{"formula": "LaAuGa₆", "sg": "P4/mmm, no. 123", "case": "biaxial ε_∥ = -1%, (100) plane", "xc": "r2SCAN", "remark": "without LO-TO splitting", "highest optical phonon frequency at Γ [cm^-1]": 255}
{"formula": "Fr₂CuAgO₄", "sg": "Amm2, no. 38", "case": "+2% [100] uniaxial strain", "xc": "r2SCAN", "remark": "without LO-TO splitting", "highest optical phonon frequency at Γ [cm^-1]": 623}
{"formula": "BaSrPdAg", "sg": "Amm2, no. 38", "case": "biaxial ε_∥ = +1%, (001) plane", "xc": "PET-OMat-S (machine-learned potential)", "remark": "without LO-TO splitting", "highest optical phonon frequency at Γ [cm^-1]": 116}
{"formula": "Ba2ZrTaO6", "sg": "Fm-3m", "xc": "PBEsol", "remark": "without LO-TO splitting", "highest optical phonon frequency at Γ [cm^-1]": 765}
{"formula": "BSi₂As", "sg": "I4̄2d, no. 122", "case": "under 4.5 GPa pressure", "xc": "LDA", "remark": "without LO-TO splitting", "highest optical phonon frequency at Γ [cm^-1]": 790}
{"formula": "Ta₂WMoP₄", "sg": "Amm2, no. 38", "xc": "PET-OMat-S (machine-learned potential)", "remark": "without LO-TO splitting", "highest optical phonon frequency at Γ [cm^-1]": 417}
{"formula": "Sc3VO4Br4", "sg": "Fmm2", "case": "at 1.5 GPa", "xc": "r2SCAN+D3(BJ)", "remark": "without LO-TO splitting", "highest optical phonon frequency at Γ [cm^-1]": 672}
{"formula": "skippenite (Bi₂Se₂Te)", "sg": "R3̄m, no. 166", "case": "biaxial ε_∥ = -0.75%, (0001) plane", "xc": "HSE06+D3(BJ)", "remark": "without LO-TO splitting", "highest optical phonon frequency at Γ [cm^-1]": 184, "measured": "unstrained Bi2Se2Te (rhombohedral tetradymite-type, R-3m): highest zone-centre phonon 159 cm⁻¹ (300 K, polarised micro-Raman)"}